Q: What does PBE0@PBE give for InGa3N4 in Pm?
A: The calculated energy band gap is 2.60 eV.
As measured, InGa3N4 (alloy, P63mc) has a band gap of 2.55 eV (film, 105 nm, 295 K, optical transmission).

Task: estimate the HSE06@PBE result for HfSn₃O₈ in Cmmm (-1.5% biaxial strain in the (001) plane).
Answer: calculated minimum direct band gap 3.478 eV

Task: estimate the revPBE result for alpha-Ta2C in P-3m1 (-1.5% biaxial strain in the (0001) plane, other dimensions held).
Answer: E_strain 12.79 meV per atom and average in-plane stress (σxx + σyy)/2 (tensile > 0) -9.954 GPa

Q: What does TPSS give for TiWCo₆ in P4/mmm (remark: doubtful: it includes the strain energy of another functional's geometry)?
A: The E_form is -0.18 eV per atom.